Simulation summary

GdZn3 (space group Pnma) by DFT-PBE → density ρ 7.76 g/cm^3, energy above the lowest-energy combination of other phases -4 meV atom⁻¹, energy of cohesion 2.11 eV per atom, electronic density of states at the Fermi level N(EF) 0.57 per eV per atom
tetragonal ordered Na0.5Li0.5AgS (space group P-4m2) by r2SCAN+rVV10 → magnetization M 0.00 Bohr magnetons per atom
orthorhombic AlMn9 (space group Pmc2_1) by DFT (r2SCAN) → E_form -0.06 eV per atom
orthorhombic Cl4Fe2O (space group Cmc2_1), transition: Néel by r2SCAN+U+rVV10 fit to orders, Monte Carlo → Néel temperature TN from a fit to the energies of magnetic orderings 298 K
MgV2Te2Se (space group Ama2), transition: Néel by r2SCAN+rVV10 fit to orders, Monte Carlo → Néel temperature TN from a fit to the energies of magnetic orderings 330 K
monoclinic WCl4 (tungsten tetrachloride) (space group C2/m) by DFT (r2SCAN) → volume per atom 24.8 Å³/atom
U2Co2In (space group P4/mbm) by DFT (r2SCAN) → magnetization M 0.63 Bohr magnetons per atom
monoclinic Rb2TeO3 (rubidium tellurite) (space group C2/m) by DFT (r2SCAN) → volume per atom 23.4 Å³/atom; vs observed: volume 22.73 Å³/atom (diffraction)
monoclinic I2NbTe2 (space group C2/m) by r2SCAN+rVV10 → E_form -0.48 eV per atom
cubic LiI (lithium iodide) (space group Im-3) by hybrid DFT (HSE06) → magnetization M 0.00 Bohr magnetons per atom
Gd4TiO4Se4 (space group C2/m) by DFT-PBE → volume per atom 20.0 Å³/atom; vs observed: volume 19.56 Å³/atom (diffraction)
hexagonal BiPd (space group P6/mmm) by DFT-PBE → volume per atom 23.8 Å³/atom; vs observed: BiPd (P63/mmc): volume 22.04 Å³/atom (diffraction)